Computed values

Formula & Space group & System & Method & Remark & Result & expt. \\
\hline
WMoPt$_{4}$(110) & P4/mmm & 3.9 Å thick layer & HISS+SOC & - & workfunction 5.0 eV & - \\
SrPtTeO$_{6}$ & P312 & neutral Xe$_{\mathrm{i}}$, 27-atom simulation cell, with respect to the elemental phases & GGA-PBEsol & - & formation enthalpy 5.2 eV & - \\
Zr$_{5}$Cu$_{2}$Al & C2/m & Si$_{\mathrm{Al}}$, site fraction 1/4 & PET-OMat-S (machine-learned potential) & - & ΔE$_{sub}$ -0.4 eV & - \\
Zr$_{2}$Nb$_{2}$C$_{3}$ & C2/m & - & SOGGA11 & - & density of electronic states g(E) within roughly 0.4 eV on either side of the Fermi level 0.338 states/eV per atom & - \\
Cs$_{2}$InCrCl$_{6}$ & Fm-3m & - & GGA-PBEsol & not the ground state & Hill-averaged Poisson ratio 0.298; longitudinal wave speed c$_{L}$ in a polycrystal 3.197 km/s; isotropic aggregate V$_{S}$ 1.715 km/s; θ$_{D}$ from elastic constants 185.7 K & - \\
Tb$_{2}$Pd$_{2}$In(100) & P4/mbm & 3.8 Å thick layer & PBEsol+SOC & - & density of electronic states g(E) within roughly 0.2 eV on either side of the Fermi level 3.611 states/eV per atom; largest local spin magnetic moment μ$_{spin}$ 5.553 Bohr magnetons; magnitude of the largest atomic orbital magnetic moment 1.888 Bohr magnetons & - \\
LuH$_{2}$O$_{2}$Cl & P2$_{1}$/m & - & GGA-PBEsol & - & V/N 11 Å³ per atom & volume 11.46 Å³/atom (140 K, diffraction) \\
MgPtO3 & R3c & - & HSE & - & calculated minimum vertical band gap 2.804 eV & - \\
MnPtSe$_{3}$S & Pm & - & DFT-LDA & doubtful: it includes the strain energy of another functional's geometry & mixing energy relative to MnPtSe$_{4}$ and MnPtS$_{4}$ in the P2/m structure 4.591 meV/atom & - \\
FePtCu$_{2}$ & P4mm & neutral v$_{\mathrm{Cu}}$ (next to 8 Cu and 4 Pt), 32-atom supercell & GGA-PBEsol & - & mean outward displacement of first-shell atoms from the defect site -0.023 Å; max. displacement of host atoms 0.050 Å & - \\
Hf$_{3}$TiC$_{4}$ & C2/m & Zr$_{\mathrm{Ti}}$, site fraction 1/6 & r²SCAN & - & density of electronic states g(E) within roughly 0.4 eV on either side of the Fermi level 0.132 states/eV per atom & - \\
AgCuFe$_{2}$O$_{4}$ & P-6m2 & Au$_{\mathrm{Ag}}$, site fraction 1/4 & PBEsol+DMFT & - & largest local d moment surviving at long times in the paramagnet 4.735 Bohr magnetons; largest equal-time local magnetic moment of any d shell 4.760 Bohr magnetons & - \\